Compound & Symmetry & Case & Theory & Remark & Result & measured \\
\hline
Al6SbAs5 & Cm, no. 8 & - & HSE06 & - & computed band gap 0.63 eV & - \\
Ga2AlPAs2 & Cm, no. 8 & - & BLYP & - & hole mass (harmonic mean over directions) 0.118 m_e & - \\
CdIn5 & P4/mmm, no. 123 & - & vdW-DF3-opt2 & - & volume 25.8 Å³/atom & - \\
Cs2HfSe3 & Cmcm & - & PBEsol & - & bulk modulus 22 GPa & - \\
La2AsTe & P4/mmm, no. 123 & - & HSE06 & doubtful: it includes the strain energy of another functional's geometry & formation energy -1.82 eV/atom & - \\
MgScCu4 & F-43m & - & PBEsol & - & Drude plasma energy (mean over directions) 4.682 eV; resistivity times mean free path, ρλ (mean over directions) 11.57 10⁻¹⁶ Ω m²; Poisson's ratio (Hill average) 0.286; longitudinal speed of sound in a polycrystal 5.513 km/s; transverse speed of sound in a polycrystal 3.020 km/s; elastic Debye temperature 415.2 K & - \\
AlVGe & P4/nmm & - & SevenNet-l3i5 (machine-learned potential) & - & shear modulus (Hill average) 37.11 GPa; Young's modulus (Hill average) 102.4 GPa; elastic constant C11 169.1 GPa; elastic constant C12 119.9 GPa; elastic constant C13 110.5 GPa; elastic constant C33 288.4 GPa & - \\
LiZnSn & F-43m, no. 216 & - & HSE06 & - & lowest optical phonon at the zone centre (negative if imaginary) 90.13 cm⁻¹ & - \\
CsVSSe2 & P-1 & - & vdW-DF2 & - & largest spin moment on one atom 0.974 μB & - \\
ordered Rb0.5K0.5Sr0.75Ca0.25P & Fmm2, no. 42 & - & PBEsol & - & volume 34.6 Å³/atom & - \\
ThCr2Si2-type SrCo2Si2 & I4/mmm & - & PBEsol & - & volume 15.9 Å³/atom & - \\
BSeF & Amm2, no. 38 & - & mBEEF & - & hole mass (harmonic mean over directions) 0.835 m_e & - \\
Sn2O3 (tin sesquioxide) & P21/c, no. 14 & under biaxial strain of -0.75% in the (001) plane & r2SCAN & - & lattice constant a 7.345 Å; lattice constant b 5.362 Å; lattice constant c 7.716 Å; density 6.825 g/cm³; mean distance to the nearest neighbour 2.072 Å; shortest distance from Sn to its first shell of neighbours 2.036 Å & - \\
InGaAlSb3 & C2221, no. 20 & - & r2SCAN & - & lowest optical phonon at the zone centre (negative if imaginary) 46.38 cm⁻¹; mean lattice thermal conductivity at 300 K 14.79 W/(m K); mean lattice thermal conductivity at 300 K with a single isotope of each element 14.91 W/(m K) & - \\
Y6WO12 & R-3, no. 148 & - & r2SCAN & - & volume 13.5 Å³/atom & volume 13.45 Å³/atom (diffraction) \\
Rb2KPdCl5F & Cm, no. 8 & - & HSE06 & doubtful: the average over energy may be far from the value at the Fermi level itself, and can even change the other way & density of states within about 0.2 eV of the Fermi level 0.511 states/eV per atom & - \\
VH (vanadium monohydride) & Cccm, no. 66 & - & PBEsol & - & volume 7.7 Å³/atom & - \\
MgNi2Al & P4/mmm, no. 123 & under uniaxial strain of +0.75% in the [110] direction & AM05 & - & lowest optical phonon at the zone centre (negative if imaginary) 172.6 cm⁻¹ & - \\
WPdNi & Cmcm, no. 63 & - & HSE06 & - & density of states within about 0.2 eV of the Fermi level 0.477 states/eV per atom & - \\
Sc2SbAsO6 & R3m & -0.8% biaxial strain in the (10-10) plane & r2SCAN-L & - & volume 14.6 Å³/atom & - \\
SbNS2F6 & C2/m, no. 12 & at a pressure of 1 GPa & rVV10 & without LO-TO splitting & highest zone-center phonon frequency 1476 cm-1 & - \\
FePtNi & I4mm & +2.4% biaxial strain in the (110) plane & MS1 & - & volume 12.7 Å³/atom & - \\
Zr4CN3 & Pm-3m & - & HSE06 & - & lowest optical phonon at the zone centre (negative if imaginary) 214.4 cm⁻¹ & - \\
Rb2AuCuTe2 & C2/m, no. 12 & - & PBEsol & without LO-TO splitting & highest zone-center phonon frequency 273 cm-1 & - \\
ZnSiAs2 (zinc silicon arsenide) & R3m, no. 160 & under biaxial strain of +1% in the (11-20) plane & SG4 & - & volume 21.7 Å³/atom & - \\
AuCuBr6 & R-3, no. 148 & - & HSE06 & - & computed smallest direct gap 0.648 eV; hole mass (harmonic mean over directions) 0.688 m_e & - \\
Ca2Ti2SnSiO10 & C2 & - & HSE06 & without LO-TO splitting & highest zone-center phonon frequency 942 cm-1 & - \\
In2WO6 & P-31m, no. 162 & - & PBEsol & - & elastic constant C44 117.4 GPa; highest zone-centre vibration of the computed cell 815.8 cm⁻¹; Poisson's ratio (Hill average) 0.295; longitudinal speed of sound in a polycrystal 6.447 km/s; transverse speed of sound in a polycrystal 3.476 km/s; elastic Debye temperature 507.0 K & - \\
Mg8Ir2MnCu & P422 & - & MS-B86bl & not the ground state & formation energy -0.16 eV/atom & - \\
ordered Mg0.25Hg0.75Te & P-43m, no. 215 & - & GW (G₀W₀@r2SCAN) & - & computed band gap 0.63 eV & - \\
YLuV2Se8 & I-4 & +1.5% biaxial strain in the (001) plane & r2SCAN & - & strain normal to the (001) plane -1.730 % & - \\
TiO & P-62m & -0.8% biaxial strain in the (10-10) plane & AM05+U & - & volume 10.5 Å³/atom & unstrained TiO (Fm-3m): volume 9.89 Å³/atom (diffraction) \\